Compound & Symmetry & System & expt. & Functional & Remark & ω_max(Γ) [cm-1] \\
\hline
SrAgSCl & P4/nmm & - & - & r2SCAN+D3(BJ)-ATM & without LO-TO splitting & 278 \\
Au2F8LiNa & C2/m & +3.6% (001) biaxial strain & - & WC & without LO-TO splitting & 576 \\
Bi2O2Se & I4/mmm & under +4.5% shear between [001] and [110] & - & HSE06 & without LO-TO splitting & 442 \\
GaNiY2 & P4/mmm & - & - & LDA & without LO-TO splitting & 180 \\
Sb2SeTe2 & Immm & - & Sb2SeTe2 (rhombohedral tetradymite-type, R-3m): highest zone-centre phonon 168 cm⁻¹ (300 K, polarised micro-Raman) & r²SCAN & without LO-TO splitting & 152 \\
BiCsK2 & Fm-3m & - & - & PBEsol & without LO-TO splitting & 105 \\
Ba4GeSe4SiTe4 & Pm & - & - & PBEsol & without LO-TO splitting & 408 \\
LiGeP & R3m & - & - & PET-OMat-S (machine-learned potential) & without LO-TO splitting & 364 \\
InSc3Te6Tl2 & C2/m & - & - & PET-MAD-S 1.6 (machine-learned potential) & without LO-TO splitting & 228 \\
GaO6Y3 & Cmc2_1 & at 12 gigapascals & - & HSE06 & without LO-TO splitting & 723 \\
FePd & I4_1/amd & (001) biaxial strain, ε∥ = +1%, ε⊥ = 0 & - & r²SCAN & without LO-TO splitting & 210 \\
AsB2P & P-4m2 & -0.75% (100) biaxial strain & - & PET-OMat-S (machine-learned potential) & without LO-TO splitting & 755 \\
BaISe & Immm & - & - & r²SCAN & without LO-TO splitting & 279 \\
β-AgMgSb & - & +0.75% (100) biaxial strain & - & r²SCAN & without LO-TO splitting & 201 \\
SiGe & P3m1 & at 3 GPa & Si0.5Ge0.5 (diamond-type random alloy, Fd-3m): highest zone-centre phonon 490 cm⁻¹ (film, 300 K, Raman scattering) & HSE06 & without LO-TO splitting & 435 \\
ZrNi5 & Cmmm & -0.8% uniaxial strain along [010] & - & r²SCAN & without LO-TO splitting & 264 \\
AlBNP & Pmm2 & - & - & CHGNet 0.3.0 (machine-learned potential) & doubtful: it relaxed to a cell whose proportions differ from the given one's by over 8%; without LO-TO splitting & 566 \\
O5Ta2 & C2/m & at 12 gigapascals & - & r²SCAN & without LO-TO splitting & 1045 \\
FrYO2 & P63/mmc & - & - & r2SCAN+D3(BJ)-ATM & without LO-TO splitting & 491 \\
CaF6NaRb2 & Fm-3m & - & - & AM05 & without LO-TO splitting & 379 \\
NNi3Sn & Pm-3m & -3% (111) biaxial strain & - & MACE-MPA-0 (machine-learned potential) & without LO-TO splitting & 444 \\
Na2SSe3SiSr & Cm & - & - & PBEsol & without LO-TO splitting & 487 \\
anticotunnite Li2O & - & -0.8% axial strain in the [100] direction & unstrained Li2O (antifluorite, Fm-3m): highest zone-centre phonon 520 cm⁻¹ (powder, Raman spectroscopy) & PBEsol & without LO-TO splitting & 671 \\
BaNiP2V & I-4m2 & (110) biaxial strain, ε∥ = +1.6%, ε⊥ = 0 & - & PBEsol & without LO-TO splitting & 408 \\
Ba2N & P4/nmm & lattice fixed to that of Ba2O & - & HSE06 & without LO-TO splitting & 519 \\
InLiS2 & R-3m & - & InLiS2 (Pna21): highest zone-centre phonon 400 cm⁻¹ (at room temperature, by infrared reflectivity, on a single crystal) & PBEsol & without LO-TO splitting & 310 \\
BeHgSe3Zn & Imm2 & lattice fixed to that of BeHgZnS3 & - & HSE06 & without LO-TO splitting & 569 \\
BeCd2O3 & Imm2 & - & - & MACE-MPA-0+D3(BJ) (machine-learned potential) & without LO-TO splitting & 726 \\
BiNbTiV & I4/mmm & +0.5% (100) biaxial strain & - & PBEsol & without LO-TO splitting & 249 \\
MnNi2Pt & P4/mmm & - & - & SOGGA & without LO-TO splitting & 272 \\
Ir2Pt & Immm & lattice fixed to that of Ir2Ni & - & r²SCAN & without LO-TO splitting & 222 \\
BeZn4Se5 & I-4m2 & - & - & PET-MAD-S 1.6 (machine-learned potential) & without LO-TO splitting & 507 \\